Calculated properties

crystal  space group  case  experiment  method  remark  result
Sn2NBr  -  free-standing 2D crystal, uniaxially strained in-plane by +1.6%, normal to a shortest lattice vector  -  PET-OMAD-S+D3(BJ) (machine-learned potential)  -  strain-induced change in total energy 0.874 meV atom⁻¹; 2D uniaxial stress σ (positive in tension) 0.818 N/m
BaSrMg4As4  P-3m1, no. 164  -  -  revPBE  doubtful: it includes the strain energy of another functional's geometry  formation energy from the elements -0.95 eV atom⁻¹
Pb2ZrTiO6  P4/mmm  -  -  DFT (PBEsol)  -  computed band gap 1.62 eV
α-Al2O3  R-3c  -  volume = 8.53 Å³/atom (diffraction)  DFT-LDA  -  volume 8.3 Å3/atom
Cs2BaSnI6  P4/m, no. 83  (001)-plane biaxial strain: +1%  -  DFT (PBEsol)  -  cell parameter a 8.808 Å; lattice parameter c 6.525 Å; density 4.210 g/cm³; average nearest-neighbour interatomic distance 3.325 Å; minimum first-shell distance around I 3.128 Å; maximum distance from I to its first-shell neighbors 3.389 Å
L12 Cu3Ag  -  (001) in-plane biaxial strain of +2%, no out-of-plane cell relaxation  -  AM05  -  minimum optical phonon frequency ω_min at the Γ point (imaginary modes negative) 118.0 1/cm
Zr6AlSiC4  P-6m2  -  -  DFT (PBEsol)  doubtful: it includes the strain energy of another functional's geometry  formation energy from the elements -0.87 eV atom⁻¹
CaHfMoO6  P312, no. 149  -  -  r2SCAN meta-GGA  -  computed smallest direct gap 3.175 eV